Calculated properties

## ordered AgGaSe0.5S1.5 (space group P1), -1.2% biaxial strain in the (001) plane
GGA-PBEsol results
computed energy gap: 0.00 eV

## Hf1 O6 Si1 Sn1 (space group P2), +2% biaxial strain in the (001) plane, other dimensions held
MACE-MPA-0 (machine-learned potential) results
strain energy: 7.928 meV atom⁻¹
mean in-plane stress (negative in compression): 3.072 GPa

## Cu2 Zn1 (space group I4/mmm)
PW91 results
remark: doubtful
mean carrier speed at the Fermi energy: 11.75 10⁵ m/s

## Al2 O6 Pb1 Zr1 (space group R32)
SCAN results
formation energy per atom: -2.90 eV/atom

## gahnite (ZnAl2O4), -3% biaxial strain in the (001) plane
MACE-MPA-0 (machine-learned potential) results
strain energy: 15.64 meV atom⁻¹
mean in-plane stress (negative in compression): -8.777 GPa

## Cd1 Co1 O2 (space group Pbam)
r²SCAN results
highest spin magnetic moment among all atomic sites: 2.550 Bohr magnetons

## Cd1 Cr1 Se1 Te1 (space group R3m)
GGA-PBEsol results
density of states N(E) averaged over approximately E_F ± 0.2 eV: 0.501 states/eV per atom
mean carrier speed at the Fermi energy: 3.068 10⁵ m/s
spin polarization around the Fermi energy: 100 %
highest spin magnetic moment among all atomic sites: 3.629 Bohr magnetons

## zincblende AlN, -2% biaxial strain in the (111) plane
r²SCAN results
atomic volume: 10.1 Å3/atom
experiment: unstrained AlN (P63mc): volume = 10.43 Å³/atom (diffraction)

## h-BN (space group P63/mmc), +0.75% biaxial strain in the (0001) plane
LDA results
atomic volume: 8.8 Å3/atom
experiment: unstrained BN (P63/mmc): volume = 9.04 Å³/atom (diffraction)

## C3 Si7 (space group R3m)
PET-MAD-S 1.6 (machine-learned potential) results
atomic volume: 13.4 Å3/atom

## ordered W0.6Mo0.4N (space group Cm), +1% biaxial strain in the (100) plane
WC results
density of states N(E) averaged over approximately E_F ± 0.2 eV: 0.511 states/eV per atom

## Sb4 Si3 (space group Fd-3m)
GGA-PBEsol results
total energy with respect to the P63/m structure: -48.81 meV atom⁻¹